First-principles data

1. TlPdF3 in Pm-3m, neutral F(i), 40-atom cell: HSE06 density of states within about 0.4 eV of the Fermi energy 0.202 states/eV per atom
2. Ti2NbPt3 in Imma, (0 0 1) surface plane, 5.9 Å film: PBEsol work function Φ 4.53 eV
3. BaCuZn2 in R-3m, (11-20) surface plane, 4.3 Å film: SOGGA density of states within about 0.2 eV of the Fermi energy 0.742 states/eV per atom
4. ScTi3Co4Ni4 in Cm: SevenNet-l3i5 (machine-learned potential) bulk modulus K 158 GPa
5. ZnIn4P4S in R3m: PET-OMAD-S (machine-learned potential) enthalpy of formation -0.29 eV/atom
6. scheelite-type lutetium phosphate, (0 0 1) surface plane, 8.2 Å film: HSE06 E_vac − E_CBM 1.82 eV
7. chalcopyrite zinc silicon phosphide in I-42d: DD-RSH-CAM calculated maximum bandgap in the neighbourhood of the Fermi energy 2.022 eV, calculated E_LUMO − E_HOMO 2.022 eV [expt.: band gap = 2.1 eV (chalcopyrite, earlier experiments on single crystals)]
8. Cd2HgSe3 in R3, Ga(Cd) (site 2 of 2), 1 in 8: PBEsol (remark: doubtful) energy of substitution 0.52 eV
9. Mn4CrSe8 in R-3m, neutral Vac(Se) (3-fold site), 26-atom cell: PBEsol+DMFT largest local d moment surviving at long times in the paramagnet 4.176 μB, largest instantaneous d-electron local moment 4.258 μB
10. In2Te5 in C2/m, sheet, 1 layer: HSE06+D3 ionization energy 5.46 eV
11. Sc3AuIn2 in P4/mmm, (1 1 0) surface plane, 9.4 Å film: vdW-DF3-opt1 work function Φ 3.98 eV
12. BaPdS2 in Cmcm, (110) surface, 17.0 Å film: HSE06 E_vac − E_CBM 2.65 eV
13. Mo4C3 in R3m: HSE12 calculated band-gap energy 0.00 eV
14. La4IrSe2S in P2/m: r2SCAN length of lattice vector a 7.488 Å, lattice parameter b 4.187 Å, lattice parameter c 7.580 Å
15. Si4CGe3 in Pmm2, neutral Ge vacancy (site 1 of 2), 32-atom cell, from the pure elements: HSE06 (remark: doubtful: it includes the strain energy of another functional's geometry) formation energy E_f 2.33 eV
16. K2AcBiSe4 in P2/m, Sr substituting for Ac, 1 in 4: HSE06 calculated maximum bandgap in the neighbourhood of the Fermi energy 2.212 eV, calculated E_LUMO − E_HOMO 0.000 eV